DFT results

According to MN15, post-perovskite magnesium metagermanate ((001) in-plane biaxial strain of -0.5%) has a theoretical band gap of 7.2 eV. Experiment gives unstrained MgGeO3 (Pbca) an optical gap of 5.68 eV (polycrystal, 295 K, diffuse reflectance).